FeTaV$_{2}$O$_{8}$ (space group P1, #1) by r2SCAN+U → largest atomic moment 3.97 μB, magnetisation 0.00 T, lead of parallel spins over the best other order -39 meV per magnetic atom
BaAgTlC3S2 (space group P-3m1) by r2SCAN+rVV10 → density 5.40 g/cm³, cohesive energy 5.32 eV/atom, states at Fermi level 0.012 per eV per atom
CaNiTi2O6 (space group R3) by r2SCAN+U → largest atomic moment 1.70 μB, magnetisation 0.00 T, lead of parallel spins over the best other order -1.8 meV per magnetic atom
Sr$_{2}$CoTcO$_{5}$ (space group Pnma, #62) by r2SCAN+U → volume 13.8 Å³/atom
TiFeSi (space group Pnma, #62) by r2SCAN meta-GGA → shear modulus 98 GPa, Young's modulus 245 GPa
Ba$_{2}$CaMoO$_{6}$ (space group Fm$\bar{3}$m, #225) by G₀W₀@r2SCAN → excess of the least direct gap over the band gap by G0W0 from r2SCAN 0.05 eV
Si$_{4}$O$_{7}$(OH)$_{2}$ (space group P2$_{1}$, #4) by DD-r2SCANH → computed band gap 10.56 eV
PaN2 (space group C2/m) by DFT (PBEsol) → volume 12.9 Å³/atom
PuO$_{2}$(OH)$_{2}$·H$_{2}$O (space group P1, #1) by r2SCAN+rVV10 → density 4.71 g/cm³, energy above competing phases 60 meV/atom, cohesive energy 4.40 eV/atom
Ca(OH)2·H2O (space group Pmc21) by r2SCAN+D3 → density 2.35 g/cm³, energy above competing phases 8 meV/atom
V$_{4}$W$_{3}$ (space group I4/mmm, #139) by r2SCAN meta-GGA → density 12.49 g/cm³, cohesive energy 6.14 eV/atom, states at Fermi level 1.03 per eV per atom
K$_{7}$As$_{3}$ (space group P$\bar{6}$m2, #187) by HSE06 hybrid DFT → net magnetic moment 0.00 μB/atom
CdI2-type cobalt(II) bromide by HSE06 hybrid DFT → computed least direct gap 3.50 eV; vs measured: CoBr2 (P-3m1): band gap = 3.0 eV (film, 1 layer, scanning tunnelling spectroscopy)
BaNdCr$_{2}$O$_{6}$ (space group P4/mmm, #123) by DFT (PBE) → volume 11.8 Å³/atom
LaAuSn (space group P-6m2) by r2SCAN meta-GGA → shear modulus 39 GPa, Young's modulus 99 GPa
ScHfIr6 (space group P4/mmm) by r2SCAN meta-GGA → bulk modulus 281 GPa